DFT results

Q: What does HISS give for TiRh2Al3 (P4/mmm, no. 123)?
A: The density of states within about 0.2 eV of the Fermi level is 0.268 states/eV per atom, the shear modulus (Hill average) is 102.4 GPa, the Young's modulus (Hill average) is 257.3 GPa, the elastic constant C11 is 336.3 GPa, the elastic constant C12 is 83.76 GPa and the elastic constant C13 is 136.2 GPa.

Q: What does HSE06 hybrid DFT give for AlPd2Cu (Fm-3m, no. 225)?
A: The density of states within about 0.2 eV of the Fermi level is 0.338 states/eV per atom and the mean Fermi velocity is 8.889 10⁵ m/s.

Task: estimate the DFT (PBEsol) result for Sc3AuGa2 (P4/mmm, no. 123).
Answer: density of states within about 0.2 eV of the Fermi level 0.750 states/eV per atom, shear modulus (Hill average) 35.38 GPa, Young's modulus (Hill average) 94.21 GPa, elastic constant C11 113.9 GPa, elastic constant C12 91.65 GPa and elastic constant C13 77.06 GPa

Task: estimate the rVV10 result for AuSeH (P-1, no. 2) (remark: doubtful: it relaxed to a cell whose proportions differ from the given one's by over 8%).
Answer: density of states within about 0.2 eV of the Fermi level 0.071 states/eV per atom, shear modulus (Hill average) 8.67 GPa, Young's modulus (Hill average) 22.97 GPa and Poisson's ratio (Hill average) 0.325

Q: What does WC give for SrMnGe (P4/nmm, no. 129) (uniaxial [001] strain of -2%)?
A: The density of states within about 0.2 eV of the Fermi level is 0.690 states/eV per atom, the spin polarisation near the Fermi level is -29.86 % and the largest spin moment on one atom is 2.204 μB.
As measured, unstrained SrMnGe (P4/nmm) has an ordered moment of 3.29 μB (for Mn, at a low temperature, by neutron diffraction).

Q: What does r2SCAN meta-GGA give for CaAlGa3 (I-4m2, no. 119)?
A: The density of states within about 0.2 eV of the Fermi level is 0.229 states/eV per atom, the Drude plasma energy (mean over directions) is 4.931 eV, the Drude plasma energy (in the basal plane) is 5.638 eV, the Drude plasma energy (along c) is 3.061 eV, the resistivity times mean free path, ρλ (mean over directions) is 19.32 10⁻¹⁶ Ω m² and the resistivity times mean free path, ρλ (in the basal plane) is 15.32 10⁻¹⁶ Ω m².

Q: What does HSE06 hybrid DFT give for Ti2NiAg (P4/mmm, no. 123)?
A: The density of states within about 0.2 eV of the Fermi level is 1.019 states/eV per atom and the mean Fermi velocity is 3.235 10⁵ m/s.

Task: estimate the LDA (VWN) result for Zr2Ti2GeSi (P4mm).
Answer: density of states within about 0.2 eV of the Fermi level 0.894 states/eV per atom

Q: What does HSE06 hybrid DFT give for Hf5Ni (P4/mmm, no. 123) (in the Hf5Pd lattice)?
A: The density of states within about 0.2 eV of the Fermi level is 0.791 states/eV per atom.

Q: What does PBEsol+SOC give for MgLu2Zn (P4/mmm, no. 123)?
A: The density of states within about 0.2 eV of the Fermi level is 0.939 states/eV per atom and the mean Fermi velocity is 2.546 10⁵ m/s.

Task: estimate the AM05 result for MgLaCu2 (P6_3/mmc, no. 194).
Answer: density of states within about 0.2 eV of the Fermi level 0.746 states/eV per atom

Task: estimate the DFT (PBEsol) result for Sc2ZnAl3 (Pmm2, no. 25).
Answer: density of states within about 0.2 eV of the Fermi level 0.484 states/eV per atom, shear modulus (Hill average) 71.83 GPa, Young's modulus (Hill average) 169.8 GPa, Drude plasma energy (mean over directions) 4.149 eV, resistivity times mean free path, ρλ (mean over directions) 15.51 10⁻¹⁶ Ω m² and Poisson's ratio (Hill average) 0.182

Q: What does HSE06 hybrid DFT give for TiV2TaC4 (Pmm2, no. 25)?
A: The density of states within about 0.2 eV of the Fermi level is 0.288 states/eV per atom.

Q: What does r²SCAN+D4 give for La3Ag (P4/mmm) (on the lattice of La3Cu)?
A: The density of states within about 0.2 eV of the Fermi level is 1.171 states/eV per atom and the mean Fermi velocity is 3.679 10⁵ m/s.

Task: estimate the GAM result for WVRu6 (P-6m2).
Answer: density of states within about 0.2 eV of the Fermi level 1.408 states/eV per atom

Q: What does r2SCAN meta-GGA give for TaTi3Si2Ge2 (Pm, no. 6)?
A: The density of states within about 0.2 eV of the Fermi level is 0.516 states/eV per atom.